| crystal | symmetry | system | measured | method | remark | result |
|---|---|---|---|---|---|---|
| PbAuAsO4 | P-1, triclinic | - | - | r2SCAN | - | E_f -1.13 eV atom⁻¹ |
| AuSr2N | R-3m, rhombohedral | - | AuSr2N (Cmcm): volume 23.61 Å³/atom (diffraction) | PET-OMat-S (machine-learned potential) | - | volume per atom 24.9 Å³/atom |
| ScCu4Cd | F-43m | -2.4% biaxial strain in the (110) plane | - | r2SCAN | - | volume per atom 13.8 Å³/atom |
| MoTa2W3 | P2/m | - | - | EAM (force field) | - | bulk elastic modulus 259 GPa |
| PbRhTiLi | F-43m, cubic | +0.5% uniaxial strain parallel to [001] | - | PBEsol | without LO-TO splitting | highest Γ-point phonon frequency 387 cm⁻¹ |
| tetragonal TiPbO3 | P4mm, tetragonal | (110) biaxial strain, ε∥ = +2%, ε⊥ = 0 | - | r2SCAN | - | avg. NN distance rNN 1.986 angstrom; shortest Pb–neighbor distance in the first coordination shell 2.474 angstrom; first-shell Pb bond distance (max.) 2.893 angstrom |
| ordered Cd0.5Hg0.25Zn0.25S0.25Te0.75 | Amm2, orthorhombic | - | - | LDA | without LO-TO splitting | highest Γ-point phonon frequency 246 cm⁻¹ |
| In2Te5 | I4/m, tetragonal | (001) plane strained biaxially by -1.5% | - | PBEsol | without LO-TO splitting | highest Γ-point phonon frequency 188 cm⁻¹ |